Computed values

FeGa2Se4 in I-42m was studied in PET-OMat-S (machine-learned potential), where its Debye temperature derived from elastic moduli equals 232.8 K. Within WC, GeSi3C6 in R3m (under 1 GPa pressure) (remark: doubtful) is found to have an electronic density of states near the Fermi level (within about 0.2 eV) of 0.174 states/eV per atom. LaSc2S4Cl in P4/mmm was studied in GGA-PBEsol, where its average volume per atom equals 27.8 Å³/atom. Within MS2, ThCr2Si2-type BaCo2As2 in I4/mmm is found to have an electronic density of states near the Fermi level (within about 0.2 eV) of 0.574 states/eV per atom, an electron spin polarization in an energy window around EF of 24.45 % and a largest on-site spin moment of 0.549 μB. wurtzite SiGe in P63mc was studied in GFN1-xTB (tight binding), where its compression modulus equals 76 GPa. Within GFN1-xTB (tight binding), AlB3N4 in Imm2 (under 1 GPa pressure) (remark: doubtful) is found to have an orientationally averaged effective hole mass (harmonic average) of 1.333 m0. Sb4P3As in Amm2 (at the lattice parameters of In4P3As) was studied in GGA-PBE, where its calculated energy band gap equals 0.00 eV. rock-salt lithium chloride (biaxially strained by +2% in the (001) plane) was studied in GW (G0W0 from LDA), where its calculated energy band gap equals 9.00 eV. Experimentally, unstrained LiCl (rock salt, Fm-3m) has a band gap of 9.4 eV (mostly low-temperature values). Within HSE03, AlN in Fm-3m is found to have a calculated energy band gap of 5.65 eV. In experiments on AlN (adamantine, P63mc), the band gap is 6.2 eV (300 K). Within MACE-MPA-0 (machine-learned potential), Zr6CO in P312 is found to have an average volume per atom of 18.7 Å³/atom. 6H-zinc sulfide (biaxially strained by -0.8% in the (0001) plane) was studied in GGA-PBE, where its calculated smallest direct gap equals 2.253 eV. In experiments on unstrained ZnS (6H, P63mc), the band gap is 3.84 eV. Within GGA-PBEsol, tetragonal tin monophosphide ((001)-plane biaxial strain: -3%, cell clamped out of plane) is found to have an electronic density of states near the Fermi level (within about 0.2 eV) of 0.233 states/eV per atom and a Fermi-surface average of vF of 13.99 10⁵ m/s. YNdO3 in P3m1 (at the lattice parameters of LaNdO3) was studied in GGA-PBE, where its total magnetic moment per atom equals 0.60 μB/atom. orthorhombic lanthanum titanium trioxide (biaxially strained by +1.5% in the (001) plane) was studied in PET-OMat-S (machine-learned potential), where its average volume per atom equals 12.8 Å³/atom. Measurements on unstrained LaTiO3 (Pnma) find a volume of 12.52 Å³/atom (diffraction). Within GGA-PBEsol, TaNbSe8 in P422 (biaxially strained by +0.8% in the (001) plane) is found to have an electronic density of states near the Fermi level (within about 0.2 eV) of 0.260 states/eV per atom, a ΔE vs. the undeformed cell of 1.167 meV atom⁻¹ and a direction-averaged in-plane stress σip (positive for tension) of 1.085 GPa. Within r2SCAN+rVV10, PZT 50/50 in P4/mmm (under 3 GPa pressure) is found to have an orientationally averaged effective hole mass (harmonic average) of 0.453 m0. Within GGA-PBEsol, BaSrZr2O6 in Cmmm is found to have a heat of formation of -3.40 eV/atom. Within r²SCAN, TiRuNi2Si8 in P2/m (under 6 GPa pressure) is found to have an average volume per atom of 13.7 Å³/atom. Rb2Mn5Sb4 in Cmcm was studied in GGA-PBE, where its total magnetic moment per atom equals 0.00 μB/atom. LiAu2As2 in I4/mmm was studied in GGA-PBE, where its electronic density of states near the Fermi level (within about 0.2 eV) equals 0.236 states/eV per atom. Within r²SCAN, a 2D sheet of lead selenide (+1.2% in-plane biaxial strain) is found to have a conduction-band effective mass of 0.14 m0. Within GW (G0W0 from PBE), zirconium titanate in I-4m2 is found to have a calculated energy band gap of 3.74 eV. In experiments on ZrTiO4 (alloy, Pbcn), the band gap is 3.65 eV (diffuse reflectance at room temperature). Within GGA-PBEsol, antiperovskite Na3OCl (biaxially strained by +1% in the (111) plane) is found to have a static dielectric constant of 17.2. Within GGA-PBE, HfWO5 in Pmn2_1 (-1.2% strain applied along the [100] axis) is found to have a distance from W to its farthest first-shell neighbor of 2.171 Å and an average Poisson strain of 0.341 %. Sn4GeS5Se5 in P3m1 was studied in PET-OMat-S+D3(BJ) (machine-learned potential), where its heat of formation equals -0.39 eV/atom. Mg2SnGeO6 in R3 was studied in MACE-MPA-0 (machine-learned potential), where its heat of formation equals -2.22 eV/atom. ZrTa2C3 in C2/m (C2/m order with 44% unlike pairs) was studied in GGA-PBEsol, where its heat of formation equals -0.79 eV/atom. Within GGA-PBEsol, Mo4TiN5 in R-3m (at the lattice parameters of Zr4TiN5) is found to have a calculated energy band gap of 0.00 eV. Within RPBE, BaSrTa2O6 in P4/mmm (remark: doubtful: the k-mesh, or the interpolation on it, may be too coarse) is found to have a DOS(EF) of 0.241 states/eV per atom. WTiSSe3 in P3m1 was studied in r2SCAN+rVV10, where its electronic density of states near the Fermi level (within about 0.2 eV) equals 0.144 states/eV per atom. Within GGA-PBE, ScAlP2 in R-3m is found to have a density of 3.165 g/cm3, an average nearest-neighbor distance ⟨dNN⟩ of 2.568 Å, a lattice parameter a of 3.674 Å, a cell parameter along the c axis of 18.03 Å and an average P-site bond length (6 nearest neighbors) of 2.601 Å. Cd3HgS2Se2 in Cm was studied in Stillinger-Weber (force field), where its average volume per atom equals 26.3 Å³/atom.